intermetallic MnCo4Al2Cd [#47], lattice fixed to that of MnCo4Al2In by r²SCAN+rVV10 → net magnetic moment μ 0.8 μ_B/atom
Cs2SeS2 [#36], -2% axial strain in the [001] direction by SOGGA11 (remark: doubtful: it relaxed to a cell whose proportions differ from the given one's by over 8%) → computed smallest direct gap 1.429 eV
VTaSi6C8 [#6] by TM → 589 nm reflectivity 32.16 %, optical constant n at 589 nm 3.431, k at 589 nm 0.772, optical constant n at 193 nm 3.066, k at 193 nm 1.705
BaCu3O4 [Cmmm], +0.75% uniaxial strain along [001] by r²SCAN → largest Ba–ligand distance in the first coordination shell 2.815 Å, mean strain normal to the load axis -0.066 %
intermetallic TaV5Nb [#2], under 10 GPa pressure by HSE → computed VBM–CBM gap 0.0 eV
C4H4N8O2 [#14], -2.4% axial strain in the [001] direction by HISS → electron band mass 4.21 m_e
intermetallic TiMoPd4 [#12] by GGA-PBEsol → enthalpy of formation -0.4 eV atom⁻¹
intermetallic Y2PtZn [#123] by WC → θ_D from elastic constants 259.9 K
intermetallic NbMnPtAl [#216] by GGA-PBEsol (remark: doubtful: the cell is unstable against strain in DFT) → C11 163.2 GPa, C12 238.9 GPa, C44 73.21 GPa
Sr2Mg2ZnCu3Si4 [Cm] by PET-OMat-S (machine-learned potential) → enthalpy of formation -0.3 eV atom⁻¹
intermetallic VAu [#123], -3% axial strain in the [001] direction by r²SCAN (remark: doubtful) → cell parameter a 2.767 Å, lattice parameter c 3.977 Å, crystallographic density D_x 13.52 g/cc, average nearest-neighbour interatomic distance 2.767 Å, shortest Au–neighbor distance in the first coordination shell 2.767 Å, largest Au–ligand distance in the first coordination shell 2.790 Å
La2CoNiCu2Si4 [P4mm] by rMS-RPBEl → 589 nm reflectivity 47.37 %, optical constant n at 589 nm 2.528, k at 589 nm 2.601, optical constant n at 193 nm 1.769, k at 193 nm 2.217
Ga2SeTe2 [#44] by HSE → cell parameter a 4.148 Å, unit-cell edge length b 12.21 Å, lattice parameter c 5.993 Å, crystallographic density D_x 5.184 g/cc, average nearest-neighbour interatomic distance 2.473 Å, shortest Te–neighbor distance in the first coordination shell 2.650 Å
Ti3Cr2C2N3 [I4mm], at 4 GPa by LDA → net magnetic moment μ 0.3 μ_B/atom
intermetallic Ta3Mn8Mg [#156], lattice fixed to that of Ta3Mn8Zn by HSEsol → computed VBM–CBM gap 0.0 eV
iron boride Fe4B3 [#15] by LDA → net magnetic moment μ 1.0 μ_B/atom
intermetallic Ta3Pt [#65], under 8 GPa pressure by HSE → computed VBM–CBM gap 0.0 eV; vs experiment: Ta3Pt (A15, Pm-3n) at ambient pressure: band gap 0 eV (a metal, no gap)
C4H6O [#15] by rVV10 (remark: doubtful: two programs disagree under rVV10) → average volume per atom 8 Å³ per atom; vs experiment: volume 9.19 Å³/atom (200 K, diffraction)
intermetallic ZrAg3 [#221], lattice fixed to that of VAg3 by WC → density of states N(E) averaged over approximately E_F ± 0.2 eV 1.421 states/eV per atom, mean Fermi speed 2.609 10⁵ m/s
scandium copper selenide ScCuSe2 [#166] by SevenNet-0 (machine-learned potential) → C44 0.63 GPa, ν_H 0.420
intermetallic CrFe5Al2 [#139], +2.4% axial strain in the [001] direction by MS1 → net magnetic moment μ 0.5 μ_B/atom
D019 Fe3Ge [#194] by GGA-PBEsol → net magnetic moment μ 1.5 μ_B/atom; vs experiment: net moment 1.64 μB/atom (give or take 0.09, at 5 K, by vibrating-sample magnetometry, on a polycrystal)
intermetallic MgFePd6 [#42] by GGA-PBEsol → net magnetic moment μ 0.6 μ_B/atom
intermetallic Y2Ag2MgGa2 [#1], P1 ordering by GGA-PBEsol → density of states N(E) averaged over approximately E_F ± 0.4 eV 0.591 states/eV per atom, energy relative to the C2/m ordering 37.86 meV per atom
aluminium sulfide [#15] by HSE → computed smallest direct gap 2.197 eV; vs experiment: Al2S3 (α, P61): band gap 4.1 eV (300 K)
calcium cobalt copper silicide CaCoCuSi2 [#119] by HSE (remark: doubtful: a missing or small moment may come from starting with too little spin, or none) → average volume per atom 15 Å³ per atom
intermetallic Mg3LiAg2 [#123] by r²SCAN → enthalpy of formation -0.2 eV atom⁻¹
TiSiO4 [I41/a], +3% uniaxial strain along [110] by HSE → computed VBM–CBM gap 4.0 eV
CdLi2GeSe3Te [#8] by LDA → computed smallest direct gap 0.909 eV
ordered Cd0.5Hg0.5Se0.25Te0.75 [#46] by r²SCAN → crystallographic density D_x 6.663 g/cc, average nearest-neighbour interatomic distance 2.757 Å, cell parameter a 9.161 Å, unit-cell edge length b 9.152 Å, lattice parameter c 12.93 Å
lead tin cadmium telluride Pb3SnCd2Te6 [#156] by PET-OMat-S (machine-learned potential) (remark: without LO-TO splitting) → maximum zone-center phonon frequency (no LO-TO splitting) 123 1/cm
intermetallic Pt4CoNi [#129], [110]–[001] shear strain: +3% by PET-OMat-S (machine-learned potential) → ΔE vs. the undeformed cell 3.878 meV per atom, shear stress τ 2.938 GPa